DFT results

* Hf$_{2}$CN$_{4}$ in P$\bar{3}$m1, gap: HSE06, wavelength: 589, thickness: 500: an independent-particle absorption spectrum (r2SCAN, shifted to HSE06's gap) computed absorption onset offset E$_{onset}$ − E$_{g}$ 0.68 eV, RI at 589 nm 2.47, double refraction for 589 nm light 0.386
* Ta$_{16}$Li$_{15}$NaO$_{48}$ (01$\bar{1}$) surface in P$\bar{1}$: r²SCAN (remark: perhaps lowered by a distortion) surface energy γ 1.0 J/m2
* SnSc$_{2}$O$_{2}$ (103) surface in I4/mmm: r²SCAN WF 3.7 eV
* Mg$_{2}$La$_{2}$GeO$_{7}$ in P$\bar{4}$2$_{1}$m: r²SCAN shear modulus μ 47 GPa, Young's modulus of elasticity 124 GPa
* Hg8Bi in P-1: LDA mean atomic volume 24 A^3/atom
* KGdSe4 in P4/nbm: HSE computed band gap 1.3 eV
* SbAs$_{3}$Se$_{6}$ in P2$_{1}$/m: r2SCAN+rVV10 mean atomic volume 26 A^3/atom
* CdAgBr$_{3}$ (011) surface in P2$_{1}$: r2SCAN+D4 surface energy γ 0.2 J/m2
* Ba3Al2Ge3 in Cmcm, (010) surface: GGA-PBEsol WF 2.2 eV
* Zr$_{2}$Hf$_{3}$Ge$_{3}$ in P6$_{3}$/mcm: r²SCAN ρ 10.06 g/cc, energy relative to competing phases 27 meV atom⁻¹, cohesive energy (E$_{coh}$) 6.04 eV atom⁻¹, density of states at the Fermi energy 0.41 per eV per atom
* TaZr$_{2}$Ge$_{2}$ (211) surface in P4/mbm: r²SCAN WF 4.0 eV
* PdHf$_{3}$N in Cmcm: r²SCAN formation energy -1.2 eV atom⁻¹
* Ga$_{2}$SiS in I$\bar{4}$2d: HSE computed minimum direct band gap 2.30 eV, computed band gap including spin-orbit coupling 2.09 eV
* Ga$_{7}$YLa$_{24}$O$_{48}$ in Cm: r2SCANh ρ 6.12 g/cc, energy relative to competing phases 15 meV atom⁻¹
* ZnFe (101) surface in P4/mmm: r²SCAN r²SCAN ΔE$_{ads}$(O) -0.561 eV
* ScHf3Si4 in Pmm2, (100) surface: RPBE (remark: on the HfSi side of (100), with the saddle 1.76 eV below the gas) RPBE activation energy for N$_{2}$ dissociation from the gas phase 0.00 eV
* BaCo2P2 in I4/mmm: r²SCAN (remark: the magnetic order is undecided) highest magnetic moment on any atom 0.56 Bohr magnetons, magnetic polarization J 0.14 T, absolute spin polarisation at the Fermi level 41 %, energy gain of the FM state over the most stable alternative spin configuration 1 meV per magnetic atom
* trilithium antimonide in Fm$\bar{3}$m: HSE06 with spin-orbit coupling difference between the direct and fundamental band gaps (HSE06+SOC) 1.91 eV, SOC-induced band gap narrowing (HSE06) 0.22 eV
* BiZnK (11$\bar{2}$1) surface in P$\bar{6}$m2: RPBE surface energy γ 0.2 J/m2
* T′-La2PdO4 in I4/mmm: r2SCAN+rVV10 formation energy -2.9 eV atom⁻¹
* Ag8Cd4Sn3ReSe12S4 in Cm: HSE computed band gap 0.4 eV
* ZnPt$_{5}$Mn$_{2}$ (010) surface in Pbam: r²SCAN surface energy γ 2.0 J/m2
* MnFe7 in I4/mmm: r²SCAN incompressibility 157 GPa
* rock-salt SrTe in Fm-3m: evGW0 from r2SCAN minimum direct band gap (evGW0) 4.34 eV; vs measured: smallest direct gap = 3.6 eV (optical spectroscopy)